First-principles data

According to MACE-MPA-0 (machine-learned potential), T′-lanthanum copper oxide has a cell volume per atom of 14.7 Å3/atom. In the lab, La2CuO4 (Cmce) shows a volume of 13.63 Å³/atom (diffraction). According to AM05, orthorhombic Ti$_{2}$CN in Pmm2 (remark: doubtful: it includes the strain energy of another functional's geometry) has a total energy with respect to the Pmmm-ordered phase of -10.69 meV atom⁻¹. At the DFT (LDA) level, a two-dimensional structure of platinous sulfide (PtS) shows an electronic density of states near the Fermi level (within about 0.2 eV) of 0.547 states/eV per atom. According to HSE06@PBE, orthorhombic ordered Hf$_{0.25}$Zr$_{0.75}$O$_{2}$ in Pmm2 (+0.8% biaxial strain in the (100) plane) has a calculated energy band gap of 6.15 eV. At the PET-MAD-S 1.6+D3(BJ) (machine-learned potential) level, monoclinic AlSc$_{5}$N$_{6}$ in C2/m shows a cell volume per atom of 10.7 Å3/atom. At the SCAN level, Ru4Pt2NiAl7 in P4mm shows an electronic density of states near the Fermi level (within about 0.4 eV) of 0.413 states/eV per atom. At the PBE+D3(BJ) level, monoclinic Ti$_{2}$Ta$_{2}$S$_{5}$Se$_{3}$ in Pm (remark: doubtful) shows an electronic density of states near the Fermi level (within about 0.4 eV) of 0.577 states/eV per atom. At the DFT (LDA) level, cubic europium sulphide (EuS) in Fm-3m (remark: doubtful) shows an electronic density of states near the Fermi level (within about 0.2 eV) of 0.836 states/eV per atom and a spin polarization ratio near the Fermi energy of 80.94 %. According to DFT-PBEsol, trigonal Ag$_{2}$WTiS$_{4}$ in P3m1 (at 1 GPa) has a magnetization M of 0.03 μ_B/atom. According to DFT-PBEsol, monoclinic Fe$_{3}$CoB$_{4}$ in Pm (-2.4% biaxial strain in the (010) plane) has a magnetization M of 0.39 μ_B/atom. At the DFT (LDA) level, SnSiO4 in C2 shows a conduction-band effective mass of 0.60 m0. According to DFT-PBEsol, orthorhombic NbTi$_{5}$ in Pmm2 has a cell volume per atom of 16.7 Å3/atom. At the revPBE level, monoclinic argentic fluoride (AgF$_{2}$) in P2$_{1}$/c (remark: doubtful: it includes the strain energy of another functional's geometry) shows an E$_{form}$ of -1.06 eV atom⁻¹. In the lab, AgF2 (Pbca) shows a formation enthalpy of -354 kJ/mol (298.15 K). At the SevenNet-0+D3(BJ) (machine-learned potential) level, ZnSnO2 in P4mm (remark: doubtful: it relaxed to a cell whose proportions differ from the given one's by over 8%) shows an elastic stiffness constant C$_{11}$ of 82.09 GPa, an elastic stiffness constant C$_{12}$ of 61.21 GPa, an elastic stiffness constant C$_{13}$ of 8.38 GPa, an elastic stiffness constant C$_{33}$ of 34.28 GPa and an elastic stiffness constant C$_{44}$ of -3.62 GPa. According to DFT-PBE, Y3CeO4 in Amm2 (at 15 GPa) (remark: doubtful) has a magnetization M of 0.14 μ_B/atom. At the BLYP+D3 level, trigonal ordered Ga$_{0.75}$Al$_{0.25}$N in P3m1 (+1% biaxial strain in the (10-10) plane) shows a calculated energy band gap of 2.34 eV. In experiments on Ga0.75Al0.25N (alloy, P63mc), the band gap is 3.95 eV (film, 106 nm, 300 K, spectroscopic ellipsometry).